compound & space group & system & measured & theory & cell volume per atom [Å³ per atom] \\
\hline
MgSrSi3 & I-4m2, no. 119 & - & - & BEEF-vdW & 21.2 \\
RhRu7 & Fmm2, no. 42 & - & - & LDA & 13.1 \\
Ti2Se3 & R-3c, no. 167 & ε_biax = +1% in the (0001) plane & - & OFR2 & 20.4 \\
zinc aluminum telluride & P-42m, no. 111 & - & - & r²SCAN & 30.8 \\
Cl3F & Cmc21 & at 6 GPa & - & PBEsol+D3 & 17.2 \\
InTlLa3 & Imm2, no. 44 & - & - & HSE06 & 33.1 \\
sulfur dioxide & Aea2, no. 41 & under 2 GPa pressure & SO2 (Aea2) at ambient pressure: volume = 18.45 Å³/atom (143 K, diffraction) & BEEF-vdW & 17.6 \\
Au2PbSb2 & C2/m & - & - & PBEsol & 24.5 \\
boron phosphide & P-6m2, no. 187 & - & BP (F-43m): volume = 11.68 Å³/atom (diffraction) & LDA & 15.5 \\
wurtzite ZnO & P63mc & +1% uniaxial strain along [1-100] & unstrained ZnO (P63mc): volume = 11.90 Å³/atom (298 K, diffraction) & PET-OMAD-S+D3(BJ) (machine-learned potential) & 11.6 \\
ordered Si0.125Ge0.875 & I-42m, no. 121 & - & - & r²SCAN & 22.4 \\
ordered Hf0.5Zr0.5TaSi & Fmm2, no. 42 & - & - & LDA & 16.5 \\
scandium monotelluride & P63/mmc, no. 194 & ε_biax = -0.8% in the (0001) plane & unstrained ScTe (P63/mmc): volume = 24.71 Å³/atom (293 K, diffraction) & TM & 24.6 \\
KLiCu2Br4 & I222 & - & - & HSEsol & 27.1 \\
Sc2PN & P4/mmm, no. 123 & - & - & PET-OMat-S (machine-learned potential) & 15.4 \\
Ba5Bi2OTe & P4/mmm & - & - & r²SCAN & 39.6 \\